{"formula": "Sc3In2GaN6", "sg": "Amm2", "xc": "DD-r²SCANH+SOC", "calculated E_g (direct) [eV]": 2.147}
{"formula": "Bi2InTeSe3Cl", "sg": "Cm", "xc": "rev-vdW-DF2", "remark": "doubtful: it includes the strain energy of another functional's geometry", "energy relative to the composition-weighted average of Bi2InSe4Cl and Bi2InTe4Cl in their C2/m forms [meV atom⁻¹]": -0.914}
{"formula": "HfZrCoNi", "sg": "Amm2", "case": "+2% biaxial strain in the (001) plane", "xc": "LDA (VWN)", "mean density of states in a window of roughly ±0.2 eV centred on E_F [states/eV per atom]": 0.768, "average v_F [10⁵ m/s]": 3.187}
{"formula": "rock-salt LaP", "sg": "Fm-3m", "xc": "r2SCAN", "cell volume per atom [A^3/atom]": 27.9, "experiment": "volume = 27.18 Å³/atom (diffraction)"}